ZnIn4As4Se [R3m] by DFT (r2SCAN) → softest optical mode frequency at q = 0 (negative if unstable) 31.64 cm⁻¹, lattice thermal conductivity (κ$_{xx}$ + κ$_{yy}$ + κ$_{zz}$)/3 at room temperature 8.698 W/mK, lattice thermal conductivity perpendicular to the c axis at room temperature 8.995 W/mK, Tr(κ$_L$)/3 at room temperature with zero isotopic mass variance 8.742 W/mK
gallium aluminum nitride Ga$_2$Al$_3$N$_5$ [R3m], biaxially strained by -2.4% in the (0001) plane by DFT (r2SCAN) → mean atomic volume 10.4 Å^3/atom
Ti-Rh compound Ti$_2$Rh [I4/mmm], biaxially strained by +1% in the (100) plane by DFT (r2SCAN) → c lattice constant 9.904 angstrom, ρ 7.139 g/cm3, average nearest-neighbor distance ⟨d$_{NN}$⟩ 2.686 angstrom, shortest center-to-vertex distance in the Rh coordination polyhedron 2.686 angstrom, longest Rh–X distance (X = first-shell neighbor) 2.686 angstrom, (100) out-of-plane strain -0.683 %; vs observed: unstrained Ti2Rh (MoSi2 type, I4/mmm): a = 3.078, c = 9.882 Å; unstrained Ti2Rh (phase not stated): density = 6.76 g/cm³
Zr-Cu compound ZrCu$_2$ [Cmcm] by DFT-LDA (remark: doubtful: it includes the strain energy of another functional's geometry) → enthalpy of formation -0.02 eV/atom
Sc-Ir-Pb compound ScIr$_2$Pb [Fm$\bar{3}$m] by DFT (PBEsol) → softest optical mode frequency at q = 0 (negative if unstable) 83.14 cm⁻¹
GaKPo$_2$ [I4/mcm] by HISS → softest optical mode frequency at q = 0 (negative if unstable) 45.30 cm⁻¹
Ca$_2$As$_3$PN$_8$ [P1] by DFT (r2SCAN) → average distance between As and its 4 nearest neighbours 1.788 angstrom
B1 PbS, biaxially strained by -2% in the (111) plane by DFT (r2SCAN) → softest optical mode frequency at q = 0 (negative if unstable) 26.42 cm⁻¹
InBPAs [Pmm2] by PET-OMAD-S (machine-learned potential) → θ$_D$ from the mean sound velocity 349.6 K
TeO$_3$ [R$\bar{3}$c] by GW (G0W0@HSE06) → theoretical smallest valence-to-conduction band gap at the same k-point 3.866 eV
indium aluminum phosphide InAl$_3$P$_4$ [Pm] by DFT-LDA (remark: doubtful) → CBM effective mass 0.32 m_e
lithium tantalum oxide Li$_3$TaO$_4$ [C2/m], biaxially strained by +1% in the (001) plane by MACE-MPA-0 (machine-learned potential) → mean atomic volume 9.8 Å^3/atom; vs observed: unstrained Li3TaO4 (C2/c): volume = 9.43 Å³/atom (293 K, diffraction)